Computed values

BaO6SrZr2 (Amm2, No. 38) by DFT (PBEsol) => mass density 5.807 g cm⁻³, mean distance to the closest neighbouring atom 2.208 Å, unit cell dimension a 8.309 Å, unit cell dimension b 5.878 Å, c 5.895 Å, minimum nearest-neighbour distance for Zr 2.058 Å
CNa2SZn2 (P4mm, No. 99) by DFT (PBEsol) => mass density 3.724 g cm⁻³, mean distance to the closest neighbouring atom 2.395 Å, unit cell dimension a 3.791 Å, c 6.850 Å, mean Zn-site bond distance (CN = 2) 2.059 Å
Al2In4N5P (P3m1, No. 156) by r2SCAN meta-GGA => mass density 5.537 g cm⁻³, mean distance to the closest neighbouring atom 2.063 Å, unit cell dimension a 3.518 Å, c 17.19 Å, avg. 1NN shell distance (In site) 2.160 Å
GaN4Y3 (Pm, No. 6) by DFT (PBEsol) => mass density 5.219 g cm⁻³, mean distance to the closest neighbouring atom 2.117 Å, unit cell dimension a 5.006 Å, unit cell dimension b 3.757 Å, c 6.640 Å, conventional unit cell angle β 90.02 °
M-YTaO4 (C2/c) by r2SCAN meta-GGA => mass density 7.513 g cm⁻³, mean distance to the closest neighbouring atom 1.965 Å, unit cell dimension a 6.997 Å, unit cell dimension b 10.97 Å, c 5.067 Å, conventional unit cell angle β 130.6 °; vs experiment: b = 10.931 Å (powder X-ray diffraction, on the paper's own axes); YTaO4 (phase not stated): density = 7.5 g/cm³ (Nb-activated phosphor)
CoHO2 (Pnnm, No. 58) by r2SCAN meta-GGA => mass density 5.637 g cm⁻³, mean distance to the closest neighbouring atom 1.369 Å, unit cell dimension a 4.115 Å, unit cell dimension b 4.634 Å, c 2.840 Å, mean Co-site bond distance (CN = 6) 1.908 Å; vs experiment: CoHO2 (NaHF2 type, R-3m): density = 4.92 g/cm³ (X-ray density, X-ray powder diffraction)
Ge3Sn (P-6m2) by DFT (PBEsol) => mass density 5.435 g cm⁻³, mean distance to the closest neighbouring atom 2.499 Å, unit cell dimension a 4.169 Å, c 13.66 Å, mean Sn-site bond distance (CN = 4) 2.649 Å
LiPNF (R3m) by PBE+D3(BJ) => mass density 2.656 g cm⁻³, mean distance to the closest neighbouring atom 1.777 Å, unit cell dimension a 2.817 Å, c 19.35 Å, mean P-site bond distance (CN = 3) 1.851 Å
zircon-type scandium phosphate (I4_1/amd, No. 141) by DFT (PBEsol) => mass density 3.703 g cm⁻³, mean distance to the closest neighbouring atom 1.646 Å, unit cell dimension a 6.585 Å, c 5.787 Å, mean Sc-site bond distance (CN = 8) 2.201 Å; vs experiment: density = 3.71 g/cm³ (pretulite, calculated from X-ray cell), a = 6.578, c = 5.79 Å (tetragonal)
La2AlLuO6 (P3m1) by DFT (PBE) => mass density 6.727 g cm⁻³, mean distance to the closest neighbouring atom 2.184 Å, unit cell dimension a 3.709 Å, c 11.93 Å, mean Al-site bond distance (CN = 4) 2.054 Å
Hf3CN2 (C2/m), C2/m order with 39% unlike pairs by r2SCAN meta-GGA => mass density 13.48 g cm⁻³, mean distance to the closest neighbouring atom 2.244 Å, unit cell dimension a 10.68 Å, unit cell dimension b 3.223 Å, c 9.115 Å, conventional unit cell angle β 115.3 °
Ba2Hf2O5S (Pmmm) by DFT (PBE) => mass density 7.389 g cm⁻³, mean distance to the closest neighbouring atom 2.289 Å, unit cell dimension a 4.170 Å, unit cell dimension b 4.777 Å, c 8.388 Å, avg. 1NN shell distance (Hf site) 2.074 Å
C2SiZr (P-6m2, No. 187) by rev-vdW-DF2 => mass density 3.845 g cm⁻³, mean distance to the closest neighbouring atom 2.003 Å, unit cell dimension a 3.469 Å, c 5.939 Å, mean Zr-site bond distance (CN = 3) 2.003 Å
AlInN2 (P3m1, No. 156) by DFT-LDA => mass density 5.582 g cm⁻³, mean distance to the closest neighbouring atom 1.940 Å, unit cell dimension a 3.283 Å, c 5.412 Å, mean Al-site bond distance (CN = 4) 1.942 Å
HfMo2N5Nb2 (I4mm, No. 107) by DFT (PBEsol) => mass density 9.907 g cm⁻³, mean distance to the closest neighbouring atom 2.157 Å, unit cell dimension a 3.072 Å, c 22.24 Å, mean Mo-site bond distance (CN = 6) 2.211 Å
Nb2Re2Se7Te (Pm, No. 6) by PBE+D3(BJ) => mass density 8.287 g cm⁻³, mean distance to the closest neighbouring atom 2.560 Å, unit cell dimension a 5.979 Å, unit cell dimension b 3.293 Å, c 12.61 Å, conventional unit cell angle β 90.03 °